First-principles data

| compound | space group | system | functional | remark | result | experimental value |
|---|---|---|---|---|---|---|
| monoclinic RuIr8As23 (ruthenium iridium arsenide) | Pm | - | r2SCAN | - | shear modulus 88 GPa; Young's modulus 219 GPa | - |
| tetragonal BaNi2Sn2 intermetallic | P4/nmm | - | r2SCAN+rVV10 | - | computed band gap 0.0 eV | - |
| Fe5Al | C2/m | interstitial B | r2SCAN | - | binding energy of one added B atom -0.61 eV; volume that one added B atom takes up 7.7 Å³; change of the cell's net moment with one B atom added -0.90 μB | - |
| tetragonal Cu2MgGeSe4 | I-42m | neutral vacant Se site (VSe), Se-rich conditions | r2SCAN | - | formation energy 2.3 eV | - |
| orthorhombic dizinc titanate (Zn2TiO4) | Pnma | - | r2SCAN | - | bulk modulus 62 GPa | Zn2TiO4 (alloy, Fd-3m): bulk modulus = 162 GPa (synchrotron XRD in a diamond-anvil cell) |
| tetragonal NaNd5Se8 (sodium neodymium selenide) | I-4 | (211) face | r2SCAN+rVV10 | - | surface energy 0.8 J/m² | - |
| tetragonal Zn3P2S8(111) slab | P-4n2 | atoms: as cut | band alignment in G0W0 (on r2SCAN's bands) | - | ionisation energy by G0W0 6.84 eV; electron affinity by G0W0 2.79 eV | - |
| monoclinic Ag8Cd3Sn4VSe12S4 | Cm | - | r2SCAN+rVV10 | the magnetic order is undecided | largest atomic moment 2.19 μB; magnetisation 0.00 T; lead of parallel spins over the best other order -3 meV per magnetic atom | - |
| tetragonal Sr8Al11SbO24Se2 | P-4 | - | HSE06 | - | computed band gap with spin-orbit coupling 2.88 eV; density 3.34 g/cm³; energy above competing phases 59 meV/atom | - |
| Fe3Al3Si2 | P-1 | - | r2SCAN | - | formation energy -0.2 eV per atom | - |
| tetragonal ThMn2Ge2 (thorium manganese germanide) | I4/mmm | (103) face | r2SCAN | - | adsorption energy of H by r2SCAN -0.27 eV; adsorption energy of Cl by r2SCAN -2.21 eV; adsorption energy of H less that of Cl by r2SCAN 1.94 eV | - |
| orthorhombic Ca2HfO4 (calcium hafnium oxide) | Pbam | species: H2O | r2SCAN | - | energy given off on taking up H2O 1.16 eV per molecule; mass that the first step takes up as H2O 5.6 % | - |